DFT results

Crystal & Symmetry & Method & Remark & Result & measured \\
\hline
O6Pb2TeTi & I4mm, #107 & a learned potential, on a structure that the potential relaxed and DFT didn't & - & volume of the MLFF-optimized structure without DFT optimization 14.67 Å^3/atom; MLIP formation energy (MLIP-relaxed structure, no DFT relaxation) -1.712 eV per atom; MLIP energy above competing phases (MLIP-relaxed structure, no DFT relaxation) 125 meV atom⁻¹ & - \\
BeF6Ni & R-3, #148 & r2SCAN+U & - & magnetization M 0.0 μB/atom & - \\
CuLiSb2Sr2 & P-6m2, #187 & r2SCAN+rVV10, averaged at 300 K & - & avg. mh* 0.232 mₑ & - \\
AlCl6I & C2, #5 & r²SCAN & - & Vzz(I) -172.02 10²¹ V/m²; field-gradient asymmetry (Vxx − Vyy)/Vzz at the I nucleus 0.09; highest ν_NQR(¹²⁷I) 857.0 MHz & - \\
AlB6Ho2Ni2 & Cmmm, #65 & r²SCAN & 4f moments left out & magnetization M 0.0 μB/atom & - \\
F6InNb & R-3, #148 & r²SCAN & - & theoretical density 4.13 g/cc; energy relative to the most stable decomposition products -51 meV atom⁻¹; cohesion energy 4.79 eV per atom & - \\
B1 FK & - & r²SCAN & - & r2SCAN electronic dielectric constant 1.95 & electronic permittivity = 1.85 (square of refractive index) \\
Cd2MgY & Fm-3m, #225 & GGA-PBEsol & - & volume 22 Å^3/atom & - \\
Ag2Cd5In4Se12 & P2_1, #4 & HSE & - & calculated E_gap 1.5 eV & - \\
AlRe2Ta & Fm-3m, #225 & GGA-PBEsol & - & electrical resistivity of a square nanowire 8 nm wide at room temperature 19.7 μΩ cm & - \\
Ba4Cl3I3O & P6_3mc, #186 & r2SCAN+rVV10 & - & maximum thickness-extensional electromechanical coupling k_t² 10.3 %; maximum longitudinal piezoelectric coefficient d33 33.3 pC/N; highest longitudinal piezoelectric stress constant 0.46 C/m²; largest transverse piezoelectric stress coefficient e31,f of a film clamped in plane 0.49 C/m²; largest g33 over all crystal orientations 331.0 mV m/N; maximum energy harvesting figure of merit e31,f²/ε 2.6 GPa & - \\
Lu2Fe2Ge2C & C2/m & r²SCAN & - & theoretical density 9.34 g/cc; cohesion energy 5.31 eV per atom; electronic DOS g(EF) 0.43 per eV per atom & - \\
F5IPb2Sn & Cm, #8 & r2SCAN+rVV10 & without LO-TO splitting & maximum zone-center phonon frequency (no LO-TO splitting) 374 cm^-1 & - \\
Br6Cs2LiLu & Fm-3m, #225 & r2SCAN+rVV10 & - & theoretical density 4.78 g/cc; energy relative to the most stable decomposition products -18 meV atom⁻¹; cohesion energy 3.74 eV per atom & - \\
zircon-type BO4Ta & - & G0W0 from r2SCAN & - & smallest direct quasiparticle gap from G0W0 on top of r2SCAN 5.66 eV; Eg,dir − Eg (G0W0 on r2SCAN) 0.04 eV & - \\
SrCaNi2P2 & P-6m2 & r²SCAN & - & intrinsic (phonon-limited) resistivity along the easy transport direction at room temperature 12.06 μΩ cm; ratio of the resistivity along the least conductive direction to that along the most conductive 27.14; ρph(77 K) from Ziman's formula with r2SCAN 2.22 μΩ cm; temperature coefficient of resistivity (TCR) due to electron-phonon scattering at room temperature, calculated with r2SCAN 0.38 % per K; Drude relaxation time at room temperature (r2SCAN) 12.9 fs; plasma energy ħω_p (r2SCAN) 4.61 eV & - \\
Ga2Mg2N4Sr & Cm, #8 & r²SCAN & without LO-TO splitting & maximum zone-center phonon frequency (no LO-TO splitting) 724 cm^-1 & - \\
Cl2InNa & R-3m, #166 & HSE & - & calculated E_gap 3.1 eV & - \\
AgAsSi & R3m, #160 & r2SCAN with independent particles and r2SCAN's gap & - & high-frequency dielectric constant ε∞ in the independent-particle approximation 11.63; spread of the absorption onset energy E_onset between polarisations 0.03 eV & - \\
BaPPt & P-6m2, #187 & optB86b-vdW & - & calculated E_gap 0.0 eV & BaPPt (P213): band gap = 0 eV (a metal, no gap) \\
Br6Cl2PbSc2 & P2, #3 & rev-vdW-DF2 & - & volume 31 Å^3/atom & - \\
Ca2O4Ti & Pnma, #62 & r²SCAN & - & theoretical density 3.08 g/cc; energy relative to the most stable decomposition products -4 meV atom⁻¹; cohesion energy 6.27 eV per atom & - \\
LiP5Si2 & C2/m, #12 & r2SCAN+rVV10 & - & theoretical density 2.23 g/cc; cohesion energy 3.89 eV per atom & - \\
F3NaRa & I4/mcm, #140 & r2SCAN+rVV10 & - & volume 16 Å^3/atom & - \\
Tl4CdTe3 & I4/mcm & HSE06 with spin-orbit coupling & - & Eg (HSE06+SOC) 0.06 eV; signed inversion gap at the HSE06 level (positive if normal, negative if inverted) -1.07 eV; topologically nontrivial band gap calculated with HSE06 0.06 eV & - \\
BiClO & Pnma, #62 & HSE & - & calculated min. direct gap 4.32 eV & BiClO (P4/nmm): smallest direct gap = 3.5 eV (298 K, optical absorption) \\
I7LaMg2 & Cmcm, #63 & HSE06+D3 & - & E_form -1.4 eV per atom & - \\
AuBa2Bi & Fm-3m, #225 & r2SCAN+rVV10 & - & theoretical density 7.97 g/cc; energy relative to the most stable decomposition products 24 meV atom⁻¹; cohesion energy 3.73 eV per atom & - \\
Cs2Al[B(OH)4](OH)4 & P4/n & r²SCAN & - & volume 12 Å^3/atom & - \\
AgC4N3 & Fdd2, #43 & r²SCAN & - & magnetization M 0.0 μB/atom & - \\
BaCd2Pb2 & I4/mmm, #139 & r²SCAN & - & volume 32 Å^3/atom & - \\
Tl2IBr & Amm2 & r2SCAN+rVV10, averaged at 300 K & - & avg. mh* 0.53 mₑ & - \\